wurtzite AlN co-doped with Be on 8.33% of cation sites and O on 8.33% of anion sites, zero pressure, one Al44Be4N44O4 SQS | HSE06 hybrid DFT (remark: not checked against measurements) | a lattice parameter: 3.093 Å | unit-cell dimension along the c axis: 4.923 Å
Rh6Sn5B2 [P-62m, hexagonal] | r2SCAN meta-GGA | unit-cell parameter a: 6.604 Å | length of lattice vector c: 5.582 Å; vs expt.: a = 6.548, c = 5.573 Å (diffraction)